DFT results

DFT (r2SCAN) run on shandite-type Rh₃In₂S₂ finished: formation energy = -0.62 eV/atom
DFT (r2SCAN) run on Ba₃Ti₃O₆(BO₃)₂ (Pmn2₁), spin polarization neglected finished: density = 4.94 g/cm³, cohesive energy = 6.55 eV/atom
DFT (r2SCAN) run on VReSi4 (Cmmm) finished: highest vibration at Γ, without the longitudinal shift = 470 cm⁻¹, lowest optical vibration = 196 cm⁻¹, root-mean-square frequency of the vibrations = 306 cm⁻¹
DFT (r2SCAN) run on bismuth copper sulfide (BiCuS₂) (Cmc2₁) finished: density = 6.26 g/cm³, energy above competing phases = 17 meV/atom, cohesive energy = 3.36 eV/atom; vs lab value: BiCuS2 (emplectite, Pnma): density = 6.38 g/cm³ (298 K)
DFT (r2SCAN) run on MoO3 (Cmcm) finished: electronic permittivity = 5.19; vs lab value: MoO3 (Pnma): electronic permittivity = 5.31
PET-OMAD, quasi-harmonic to first order, on a structure that the potential relaxed and DFT didn't run on titanium tantalum carbide (TiTa₄C₅) (I4/m) finished: mean linear thermal expansion at 300 K by a learned potential = 6.1 10⁻⁶/K, mean linear thermal expansion from 300 to 1000 K by a learned potential = 7.3 10⁻⁶/K, mean Grüneisen parameter at 300 K by a learned potential = 1.88, thermal pressure coefficient at 300 K by a learned potential = 5.28 MPa/K, thermal expansion along a at 300 K by a learned potential = 5.7 10⁻⁶/K, thermal expansion along b at 300 K by a learned potential = 5.7 10⁻⁶/K
DFT (r2SCAN) run on BaSiN₂ (Cccm) (remark: without LO-TO splitting) finished: highest zone-center phonon frequency = 1114 cm-1
DFT (PBEsol) run on niobium iron boride (NbFeB) (P6̄2m) finished: density = 8.23 g/cm³, states at Fermi level = 0.65 per eV per atom
DFT (PBEsol) run on calcium iridium silicide (CaIr₂Si₂) (I4/mmm) finished: logarithmic mean energy of the phonons that couple = 22.4 meV, product of λ and the phonons' mean square energy = 190 meV²
r²SCAN+rVV10 run on indium aluminum arsenide (InAl₂As₃) (Imm2) finished: net magnetic moment = 0.00 μB/atom
DFT (PBEsol) run on Li-Hg-Al compound Li₂HgAl (F4̄3m) finished: formation energy = -0.34 eV/atom
a fit to the RPA's screening (on r²SCAN's bands) run on CsGaSe₂-mC16 finished: inverse range of the screening = 1.16 Å⁻¹
hybrid DFT (HSE06) run on 3R-MoS2 (R3m) finished: complexity factor of the holes in HSE06 = 1, density-of-states mass of the holes in HSE06 = 0.61 mₑ, hole mass in HSE06, in the lightest direction = 0.54 mₑ, hole mass in HSE06, in the heaviest direction = 0.83 mₑ, least vertical distance from the holes' band to the next, near its edge, in HSE06 = 2.46 eV, assured complexity factor of the holes in HSE06 = 1
r²SCAN+rVV10 run on thallium indium selenide (TlInSe₂) (Fd3̄m) finished: formation energy = -0.60 eV/atom
hybrid DFT (HSE06) run on NbRuAs (F-43m) finished: theoretical band gap = 1.04 eV
hybrid DFT (HSE06) run on thallium silver rhodium fluoride (TlAg₂RhF₆) (R3) finished: theoretical band gap = 3.43 eV
r²SCAN+rVV10 run on cubic perovskite CsMgCl3 (Pm-3m) finished: density = 3.42 g/cm³, energy above competing phases = 13 meV/atom, cohesive energy = 3.64 eV/atom; vs lab value: CsMgCl3 (hexagonal, CsNiCl3 type, P63/mmc): density = 3.07 g/cm³ (single crystal, directly measured density)
self-consistent phonons (a learned potential corrected by r²SCAN, on DFT's structure as the potential relaxed it when warm) run on rubidium zirconium fluoride (Rb₂ZrF₆) (P3̄m1), temperature: 300 finished: temperature from which it is stable by SCPH in a potential corrected to r2SCAN = 0.0 K
r²SCAN with independent particles and HSE06's gap run on AgTi₂(AsO₄)₃ (R3̄c) finished: electronic permittivity by independent particles = 3.56, Abbe number = 22.6, spread of the onset of absorption between polarisations = 0.20 eV, absorption coefficient at 589 nm = 0.00 per μm
DFT (r2SCAN) run on Li5SbO5 (C2/m) finished: formation energy = -2.04 eV/atom
r²SCAN+rVV10 run on NaGeBr₃ (R3̄) finished: density = 3.66 g/cm³, energy above competing phases = 27 meV/atom, cohesive energy = 2.96 eV/atom
hybrid DFT (HSE06) run on copper zirconium chloride (Cu₂ZrCl₆) (R3̄) finished: theoretical least direct gap = 3.14 eV
r²SCANh run on thallium copper indium selenide (Tl₂CuIn₃Se₆) (R3m) finished: theoretical least direct gap = 1.14 eV, density = 6.97 g/cm³
r²SCAN+rVV10 run on NaLiI2 (Pna21) finished: lowest optical vibration at Γ = 21 cm⁻¹, highest vibration at Γ, with the longitudinal shift = 319 cm⁻¹
an optimally tuned hybrid (PBE-based, with a spin-orbit correction) run on ZnCrO4 (Cmcm) finished: theoretical excess of the least direct gap over the band gap, by the optimally tuned hybrid = 0.00 eV
r²SCAN+rVV10 with independent particles and HSE06's gap, at long wavelengths run on LuWSe₂Br₃ (P3̄) finished: long-wave birefringence by independent particles = 0.356, long-wave refractive index by independent particles = 2.54
DFT (r2SCAN) run on titanium chromium ruthenium arsenide (TiCrRu₂As₂) (R3m) finished: volume = 16.0 Å³/atom
DFT (r2SCAN) run on sodium silver selenide (NaAgSe) (Pnma) finished: density = 5.45 g/cm³, energy above competing phases = -22 meV/atom, cohesive energy = 2.91 eV/atom
derived from strained cells' stresses (PBEsol) run on silver erbium telluride (AgErTe₂) (P4̄2₁m) finished: speed of longitudinal sound = 3.2 km/s
PET-OMAD, harmonic (on a structure that the potential relaxed and DFT didn't) run on Zr-Re-In compound Zr₃ReIn₂ (P4/mmm) finished: lowest optical phonon at Γ (negative if imaginary) by a learned potential = 77 cm⁻¹, highest phonon at Γ without the LO shift by a learned potential = 234 cm⁻¹, lowest phonon among the waves that double the cell (negative if imaginary) by a learned potential = 38 cm⁻¹, most imaginary phonon (negative, or 0 if there is none) by a learned potential = 0 cm⁻¹, top of the phonon spectrum by a learned potential = 234 cm⁻¹, mean phonon frequency by a learned potential = 140 cm⁻¹
hybrid DFT (HSE06) run on rubidium hydride (RbH) (P6₃/mmc) finished: theoretical least direct gap = 3.77 eV, density = 2.67 g/cm³, energy above competing phases = 20 meV/atom; vs lab value: RbH (Fm-3m): optical gap = 4.91 eV (at an unstated temperature, by optical transmission); RbH (rock-salt, Fm-3m): density = 2.595 g/cm³
DFT (r2SCAN) run on Mn-Pt-Al compound MnPtAl₂ (I4/mmm) finished: volume = 14.1 Å³/atom